{"formula": "C18H10Cl2O2S2", "sg": "P-1", "case": "-3.6% uniaxial strain along [100]", "xc": "PET-MAD-S 1.6+D3(BJ) (machine-learned potential)", "V/N [Å³ per atom]": 10.9, "expt.": "unstrained C18H10Cl2O2S2 (P-1): volume = 11.20 Å³/atom (130 K, diffraction)"}
{"formula": "Co4PtPd2Ni3", "sg": "P4mm, tetragonal", "case": "at 10 GPa", "xc": "v2-sregTM", "net magnetization [Bohr magnetons per atom]": 1.00}